First-principles data

1. AgPtCuAl [P4/mmm], 1 + 1 superlattice: PET-OMAD-S (machine-learned potential) V/N 14 Å³ per atom
2. NiRuSi4 [P4/mmm], periodic 1/1 multilayer: PBE V/N 14 Å³ per atom
3. K4Cl2IBr [P2/m], periodic 1/1 multilayer: MACE-MPA-0 (machine-learned potential) V/N 37 Å³ per atom
4. HgZnSiSe2S2 [C2], periodic 1/1 multilayer: PET-OMAD-S (machine-learned potential) V/N 23 Å³ per atom
5. Ta2MoWN4 [P-6m2], 1 + 1 superlattice: PET-OMat-S (machine-learned potential) V/N 11 Å³ per atom
6. Ge2SSe [Cm]: PBEsol V/N 20 Å³ per atom
7. ZrN [P63/mmc]: PBEsol V/N 12 Å³ per atom [measured: ZrN (Fm-3m): volume = 11.99 Å³/atom (diffraction)]
8. ZrSnS3Te [P1], 1 + 1 superlattice: r²SCAN V/N 33 Å³ per atom
9. RbAgY2F8 [P21/m], periodic 2/2 multilayer: SevenNet-l3i5+D3(BJ) (machine-learned potential) V/N 16 Å³ per atom
10. tetragonal BaO2 [I4/mmm]: PBEsol V/N 16 Å³ per atom [measured: volume = 16.33 Å³/atom (diffraction)]
11. HCdOCl [P63mc]: PBEsol V/N 15 Å³ per atom [measured: volume = 14.87 Å³/atom (diffraction)]
12. ZnCdHg2S4 [Pm], periodic 1/1 multilayer: PET-MAD-S 1.6 (machine-learned potential) V/N 24 Å³ per atom
13. In3GaSe2S2 [P3m1]: r²SCAN+D3(BJ) V/N 27 Å³ per atom
14. PdPtGeSi [P21], periodic 2/2 multilayer: PBE V/N 16 Å³ per atom
15. Al2AsP [P3m1], periodic 3/3 multilayer: MACE-MPA-0 (machine-learned potential) V/N 22 Å³ per atom
16. Cs2IBr [P4/mmm], 1 + 1 superlattice: AM05 V/N 46 Å³ per atom